Simulation summary

- PbAs2O6 (P-31m): DFT (PBEsol) isotropic shear modulus μ (Hill approximation) 58.63 GPa, Young's modulus (Voigt–Reuss–Hill average) 152.0 GPa, elastic modulus C11 272.0 GPa, elastic modulus C12 113.2 GPa, elastic modulus C13 67.26 GPa, elastic modulus C33 149.2 GPa
- NaCl-type BaSe(001) surface, 6.7-Å-thick slab: PBE0@PBE theoretical E_gap 3.75 eV [experimental value: bulk BaSe (NaCl structure, Fm-3m): band gap = 3.42 eV (2 K, indirect, X-Gamma)]
- NbMo2CN2 (P3m1), neutral V_{Mo} (next to 6 N), 24 atoms per supercell: DFT (PBE) DOS within ~0.4 eV of EF 0.358 states/eV per atom
- IrO2(100) surface (P42/mnm), 4.5-Å-thick slab: DFT (PBE) (remark: doubtful: it includes the strain energy of another functional's geometry) surface formation energy 1.76 J/m^2
- TiNiSi4 (P4/mmm), Pt_{Ni}, 1 of 4 replaced: r2SCAN meta-GGA DOS within ~0.4 eV of EF 0.305 states/eV per atom
- In5GaAsSb5 (Cm): PET-OMat-S (machine-learned potential) longitudinal sound speed in the polycrystalline material 3.466 km/s, shear sound speed (polycrystalline) 1.905 km/s, θD^el 194.8 K
- TaRuN (P4/nmm): PET-MAD-S 1.6 (machine-learned potential) incompressibility 264 GPa
- BN (P-6m2): r²SCAN+rVV10 cell volume per atom 8.7 Å³/atom [experimental value: BN (F-43m): volume = 5.91 Å³/atom (diffraction)]
- L10 PdNi (P4/mmm): DFT (PBEsol) incompressibility 209 GPa
- In2PSb (P3m1), (11-20) surface, 6.6 Å film: RPBE electron affinity (EA) 4.04 eV
- WMoGeSi3(010) surface (Amm2), 6.8-Å-thick slab: vdW-DF-cx (remark: doubtful: it includes the strain energy of another functional's geometry) surface formation energy 2.50 J/m^2
- 2H-MoTe2 (P63/mmc), two-dimensional structure, layer count 1: DFT-LDA theoretical E_gap 1.11 eV [experimental value: MoTe2 (P63/mmc): optical gap = 1.1 eV (nanostructure, 1 layer, absorption spectrum)]